Calculated properties

According to HSE06, HfPt6Ge6 (space group P6/mmm) (on the lattice of HfCo6Ge6) has a theoretical energy gap of 0.00 eV. According to GAM, TiCuSiP (space group P4/nmm) has a second-order elastic constant C$_{44}$ of 159.6 GPa, a VRH Poisson's ratio of 0.190, a longitudinal sound velocity v$_l$ (polycrystalline) of 7.576 km s⁻¹, a polycrystalline shear wave velocity of 4.689 km s⁻¹ and a Debye temperature from elastic wave velocities of 667.8 K. According to HSE06, B2 NiGa (space group Pm$\bar{3}$m, #221) has a DOS within ~0.2 eV of E$_F$ of 0.261 states/eV per atom and an average band velocity magnitude at E$_F$ of 11.90 10⁵ m/s. According to revM11, ordered RbAuSe$_{0.5}$S$_{2.5}$ (space group C2, #5) has a theoretical energy gap of 7.56 eV. According to PET-MAD-S 1.6 (machine-learned potential), Sr2HFBr2 (space group P-4m2, tetragonal) has an average volume per atom of 21.9 Å³ per atom. At the MACE-MPA-0 (machine-learned potential) level, Sc$_4$SbTe$_2$Se (space group I4/mmm, #139) (remark: without LO-TO splitting) shows a highest phonon wavenumber at q = 0 (without LO–TO splitting) of 213 cm-1. According to r2SCAN, PdCuIn$_2$ (space group P$\bar{6}$m2, #187) has a cell parameter a of 3.152 angstrom, a c-axis length of 8.371 angstrom, a ρ$_{calc}$ of 9.215 g/cc and an average nearest-neighbor distance of 2.765 angstrom. At the PBEsol level, TaVSi$_6$C$_8$ (space group Pm, #6) (under uniaxial strain of -1.5% in the [100] direction) shows a theoretical energy gap of 0.00 eV. At the r2SCAN level, CdBiAsO$_5$ (space group P$\bar{1}$, #2) (under biaxial strain of -1.5% in the (001) plane) shows a cell parameter a of 5.411 angstrom, a unit-cell parameter b of 6.887 angstrom, a c-axis length of 7.071 angstrom, a ρ$_{calc}$ of 6.921 g/cc, an average nearest-neighbor distance of 1.874 angstrom and a min. O–1NN distance of 1.692 angstrom. At the PET-OMAD-S (machine-learned potential) level, SrCu$_2$S$_2$ (space group P$\bar{3}$m1, #164) shows an average volume per atom of 17.8 Å³ per atom. According to LDA, Mo4GaGeC2 (space group P-6m2) (-4.5% uniaxial strain along [0001], other dimensions held) has a DOS within ~0.2 eV of E$_F$ of 0.511 states/eV per atom. At the MACE-MPA-0 (machine-learned potential) level, Co4PdNi (space group P-6m2) shows a bulk modulus B of 191 GPa. According to PBEsol, Mg2Sc2Pd3Pt9 (space group I4/mmm) has an average volume per atom of 15.2 Å³ per atom. According to HSE06+D3, GeI$_3$ (space group R$\bar{3}$, #148) (external pressure of 4 GPa) has a cell parameter a of 6.769 angstrom, a c-axis length of 20.69 angstrom, a ρ$_{calc}$ of 5.502 g/cc, an average nearest-neighbor distance of 2.463 angstrom, a min. I–1NN distance of 2.487 angstrom and a longest I–neighbour distance in the first coordination sphere of 2.487 angstrom. At the r2SCAN+rVV10 level, C$_{34}$H$_{16}$ (space group P2$_1$/c, #14) (under biaxial strain of -0.75% in the (001) plane) shows a theoretical energy gap of 1.44 eV. According to HSE06, Cu$_5$Co$_6$Ga (space group Cmmm, #65) (remark: doubtful: it relaxed to a cell whose proportions differ from the given one's by over 8%) has a DOS within ~0.4 eV of E$_F$ of 0.266 states/eV per atom, a spin polarization near E$_F$ of -18.02 % and a largest local magnetic moment (spin contribution) of 2.200 Bohr magnetons. According to PET-OMat-S (machine-learned potential), ordered In$_{0.2}$Ga$_{0.8}$As$_{0.6}$P$_{0.4}$ (space group R3m, #160) has an average volume per atom of 23.7 Å³ per atom. According to HSE06, ordered Mg$_{0.5}$Zn$_{0.5}$Se (space group Fdd2, #43) has a theoretical energy gap of 3.00 eV. At the MEAM (force field) level, TiCo (space group Pm$\bar{3}$m, #221) (under uniaxial strain of -3.6% in the [111] direction) shows an average volume per atom of 12.2 Å³ per atom. At the r2SCAN level, PdLi$_8$ (space group I4/mmm, #139) shows a ρ$_{calc}$ of 1.722 g/cc. At the LDA level, Ir$_3$Cu (space group I4/mmm, #139) shows a DOS within ~0.2 eV of E$_F$ of 0.977 states/eV per atom and an average band velocity magnitude at E$_F$ of 4.032 10⁵ m/s. At the rev-vdW-DF2 level, ordered Sn$_{0.75}$Si$_{0.25}$SSe (space group P2/m, #10) shows a theoretical energy gap of 0.49 eV. According to PET-OMAD-S (machine-learned potential), Cu$_2$HfP$_2$ (space group P$\bar{3}$m1, #164) (remark: without LO-TO splitting) has a highest phonon wavenumber at q = 0 (without LO–TO splitting) of 369 cm-1. Experimentally, unstrained IrSn4 (I41/acd) has a volume of 22.66 Å³/atom (diffraction). At the PET-OMat-S (machine-learned potential) level, IrSn4 (space group Ccce) (+2% uniaxial strain along [001]) shows an average volume per atom of 23.9 Å³ per atom. At the r2SCAN+rVV10 level, Mg2AgAlTe4 (space group I-42m) shows an average volume per atom of 31.8 Å³ per atom. According to r2SCAN, TiV$_4$Mo (space group F$\bar{4}$3m, #216) has an average volume per atom of 14.3 Å³ per atom. At the vdW-DF-cx level, rhombohedral double perovskite Ba$_2$BiTaO$_6$ shows an average volume per atom of 15.6 Å³ per atom. At the SCAN+rVV10 level, SnAs$_4$Se$_7$ (space group P$\bar{3}$m1, #164) shows an average volume per atom of 23.5 Å³ per atom. At the PET-OMat-S (machine-learned potential) level, AcLaTl2Te3Se (space group C2/m) (+1% biaxial strain in the (001) plane, other dimensions held) shows an elastic strain energy of 1.490 meV/atom and an average in-plane stress (σ$_{xx}$ + σ$_{yy}$)/2 (tensile > 0) of 0.596 GPa. Experiment gives C10H8N6 (P21) at ambient pressure a volume of 9.85 Å³/atom (296 K, diffraction). At the rVV10 level, C10H8N6 (space group P21) (at 1 GPa) shows an average volume per atom of 9.5 Å³ per atom. At the PBEsol level, HgInGa$_4$Se$_8$ (space group P$\bar{4}$2m, #111) shows a DOS within ~0.4 eV of E$_F$ of 0.289 states/eV per atom. According to HSE06, ordered Cd$_{0.5}$Hg$_{0.25}$Zn$_{0.25}$Se (space group Ima2, #46) has a ρ$_{calc}$ of 6.069 g/cc, an average nearest-neighbor distance of 2.568 angstrom, a cell parameter a of 8.527 angstrom, a unit-cell parameter b of 8.548 angstrom and a c-axis length of 12.11 angstrom.